When ZrSnS4 [P-4m2] is calculated with PET-MAD-S 1.6 (machine-learned potential), the V/N is 22.0 A^3/atom. When GaBN2 [Pmm2] (pressure: 1.5 GPa) is calculated with r²SCAN+rVV10, the V/N is 10.7 A^3/atom. When Hf3GeSi2N8 [Pm] is calculated with PET-OMAD-S (machine-learned potential), the V/N is 13.3 A^3/atom. When La2ScYO6 [P4/mmm] is calculated with PET-OMat-S (machine-learned potential), the V/N is 14.8 A^3/atom. When cubic AgTaO3 (+4.5% (001) biaxial strain) is calculated with PET-OMat-S (machine-learned potential), the V/N is 13.7 A^3/atom. In experiments on unstrained AgTaO3 (R3c), the volume is 12.10 Å³/atom (diffraction). When WMoTe4 [Pmn2_1] is calculated with DFT (LDA), the V/N is 24.0 A^3/atom. We ran RPBE on SnGe [F-43m] and found that its V/N is 31.1 A^3/atom. We ran DFT-PBEsol on Pb2TiSnO6 [P4mm] (under uniaxial strain of -0.5% in the [001] direction) and found that its V/N is 13.0 A^3/atom. We ran PBE+D3 on SiO2 [Ima2] (+1% (001) biaxial strain) and found that its V/N is 18.4 A^3/atom. Experimentally, unstrained SiO2 (P3121) has a volume of 12.56 Å³/atom (diffraction). When FePtNi6 [Pmm2] (+0.5% (001) biaxial strain) is calculated with DFT-PBEsol, the V/N is 11.2 A^3/atom. We ran DFT-PBEsol on Ta2VC3 [I4/mmm] (+1.5% (001) biaxial strain) and found that its V/N is 10.6 A^3/atom. We ran DFT (LDA) on GaAlO3 [R3c] (-1% biaxial strain in the (0001) plane) and found that its V/N is 8.8 A^3/atom. When TaWCo6 [P-6m2] (under uniaxial strain of -3% in the [0001] direction) is calculated with DFT-PBEsol, the V/N is 11.1 A^3/atom. When TiCu [P3m1] is calculated with MACE-MPA-0 (machine-learned potential), the V/N is 14.5 A^3/atom. Experimentally, TiCu (P4/mmm) has a volume of 14.08 Å³/atom (diffraction). We ran PET-MAD-S 1.6 (machine-learned potential) on Si2GeSn [R3m] and found that its V/N is 24.1 A^3/atom. When TiNbGe4 [F222] is calculated with DFT-PBEsol, the V/N is 15.7 A^3/atom. When HfCl4 [P2/c] is calculated with PBE+D3(BJ), the V/N is 27.3 A^3/atom. Measurements on it find a volume of 27.35 Å³/atom (diffraction). We ran PBE+D3(BJ) on SnPtS2Se2 [Pm] and found that its V/N is 21.2 A^3/atom. When phenacite-type Ge3N4 (initial space group P63/m) is calculated with revTPSS, the V/N is 12.8 A^3/atom. When HfZrO4 [P-4m2] (+3% (001) biaxial strain) is calculated with PET-OMat-S+D3(BJ) (machine-learned potential), the V/N is 11.7 A^3/atom. We ran CHGNet 0.3.0+D3(BJ) (machine-learned potential) on Cd2MnS3 [Imm2] (under uniaxial strain of +0.75% in the [010] direction) and found that its V/N is 23.6 A^3/atom. We ran PET-MAD-S 1.6 (machine-learned potential) on CuInSn2P4 [I-4] (under uniaxial strain of -1.2% in the [001] direction) and found that its V/N is 23.4 A^3/atom. We ran DFT-PBE on BaSr2Nb3O9 [P4/mmm] and found that its V/N is 13.7 A^3/atom. When Ta3VO10 [Pm] (+1.5% biaxial strain in the (001) plane) is calculated with DFT-PBEsol, the V/N is 13.6 A^3/atom.